Simulation summary

AuGaTeS [Cc]
functional: r2SCAN+rVV10
volume: 25.1 Å³/atom

BaCuSiTe3 [Pc]
functional: r2SCAN+rVV10
volume: 31.0 Å³/atom

Sr2GaTaO6 [I4/m]
functional: r2SCAN+U
volume: 12.3 Å³/atom
experimental value: volume = 12.27 Å³/atom (298 K, diffraction)

Hg3Te2Se [Imm2]
functional: r2SCAN
volume: 33.4 Å³/atom

CuBC4N4 [P-43m]
functional: r2SCAN
volume: 15.6 Å³/atom

TlCl2 [I41/a]
functional: HSEsol
volume: 30.9 Å³/atom

Ba2Pt [R-3m]
functional: r2SCAN
volume: 46.0 Å³/atom

Ba2MnCd2As2O2 [I4/mmm]
functional: r2SCAN
volume: 21.0 Å³/atom

Cu6ScO8 [Fm-3m]
functional: r2SCAN+U
volume: 12.6 Å³/atom

Mn2Fe3Al4 [P-3m1]
functional: r2SCAN
volume: 13.1 Å³/atom

Pr2Th3 [R-3m]
functional: rev-vdW-DF2
volume: 32.6 Å³/atom

Ba2PtAl [Amm2]
functional: r2SCAN
volume: 33.5 Å³/atom